Compound  Space group  System  Theory  Remark  top zone-centre optical mode [cm^-1]  expt.
4H-silicon carbide  -  +3% biaxial strain in the (0001) plane  DFT (PBEsol)  without LO-TO splitting  879  unstrained SiC (3-layer polytype, F-43m): highest zone-centre phonon 795 cm⁻¹ (Raman)
ordered W₀.₅Mo₀.₅O₃  P4/mmm  -  PET-OMat-S (machine-learned potential)  without LO-TO splitting  910  -
CaSrRu2O6  Amm2  -  MACE-MPA-0 (machine-learned potential)  without LO-TO splitting  552  -
bismuth scandate (BiScO₃)  P4mm  -  MACE-MPA-0 (machine-learned potential)  without LO-TO splitting  599  -
ordered Cd₀.₄Zn₀.₆Se₀.₂Te₀.₈  R3m  -  MACE-MPA-0 (machine-learned potential)  without LO-TO splitting  181  -
AlBP₂  P4̄m2  -  DFT (PBEsol)  without LO-TO splitting  666  -
rock-salt InN  Fm-3m  -1.6% uniaxial strain along [001]  DFT (PBE)  without LO-TO splitting  311  InN (F-43m): highest zone-centre phonon 457 cm⁻¹ (film, Raman scattering)
Pd₈PI  P4̄  -  PET-MAD-S 1.6 (machine-learned potential)  without LO-TO splitting  321  -